Computed values

aluminum, ε = +1% along [110], all other strain components zero | DFT-r2SCAN | computed Eg 0.00 eV; vs experiment: unstrained Al (Fm-3m): band gap = 0 eV (a metal, no gap)
aluminum arsenide | PET-OMAD-S (machine-learned potential) | polycrystalline shear modulus in the Voigt-Reuss-Hill approximation 36.56 GPa | polycrystalline Young's modulus (Hill) 92.89 GPa | elastic stiffness coefficient c11 99.77 GPa | elastic stiffness coefficient c12 51.28 GPa | elastic stiffness coefficient c44 48.15 GPa | VRH Poisson's ratio 0.270; vs experiment: shear modulus = 44 GPa, Young's modulus = 116 GPa, C11 = 120 GPa, C12 = 57.5 GPa (zincblende), C44 = 57.2 GPa (zinc blende, 300 K), Poisson's ratio = 0.27
tantalum phosphide [P-6m2] | DFT-PBEsol (remark: doubtful) | intrinsic resistivity at 300 K 17.8 μΩ cm; vs experiment: TaP (I41md): resistivity = 77.98 μΩ cm (single crystal, in the basal plane, 300 K, dc transport in a PPMS)
YAlN2 [P3m1] | GW (G0W0 from PBE) | computed Eg 2.70 eV
Ga3NP2 [I-4m2], +0.75% isotropic strain within the (001) plane | DFT-PBEsol (remark: doubtful) | avg. in-plane stress (+ = tension) 1.191 GPa
wurtzite beryllium telluride | DFT-PBEsol | density ρ 5.155 g/cm^3 | avg. NN distance rNN 2.424 Å | a-axis lattice constant 3.948 Å | unit cell dimension c 6.520 Å | mean distance between the tellurium site and the 4 closest atoms 2.427 Å; vs experiment: BeTe (zincblende, F-43m): density = 5.09 g/cm³ (calculated (X-ray) density)
Ti2RuCu [P4mm] | PET-OMat-S (machine-learned potential) | K0 152 GPa
Ti2HfC2N [I4mm] | DFT-r2SCAN | ΔHf -1.34 eV/atom
MgSiS3 [R-3] | DFT (LDA) | reciprocal of the direction-averaged inverse hole effective mass 0.652 m0
potassium lanthanum sulfide [R-3m] | rSCAN | reciprocal of the direction-averaged inverse hole effective mass 0.830 m0
NaTl-type LiZn [Fd-3m] | DFT-r2SCAN | average volume per atom 14.2 Å3/atom; vs experiment: volume = 15.14 Å³/atom (diffraction)
Al2CGe [P6_3/mmc] | DFT-PBEsol | density ρ 4.392 g/cm^3 | avg. NN distance rNN 2.242 Å | a-axis lattice constant 3.082 Å | unit cell dimension c 12.74 Å | mean distance between the aluminum site and the 3 closest atoms 2.060 Å
Ta2VCN2 [P3m1], in the Ta2NbCN2 lattice | DFT-PBE | electronic DOS in a window of about ±0.2 eV centered on the Fermi energy 0.544 states/eV per atom
NbTiCN [P3m1] | DFT-PBE | electronic DOS in a window of about ±0.2 eV centered on the Fermi energy 0.753 states/eV per atom | ⟨vF⟩ 2.394 10⁵ m/s
W3Ta2 [R-3m] | DFT-PBEsol | electronic DOS in a window of about ±0.2 eV centered on the Fermi energy 0.402 states/eV per atom | direction-averaged ωp 6.217 eV | in-plane Drude plasma frequency 6.416 eV | Drude plasma energy ħω_p along the c axis 5.799 eV | orientation-averaged ρλ product 10.75 10⁻¹⁶ Ω m² | ρλ perpendicular to the c-axis 10.20 10⁻¹⁶ Ω m²
AlNbC2 [P-6m2] | PBEsol+SOC | electronic DOS in a window of about ±0.2 eV centered on the Fermi energy 0.115 states/eV per atom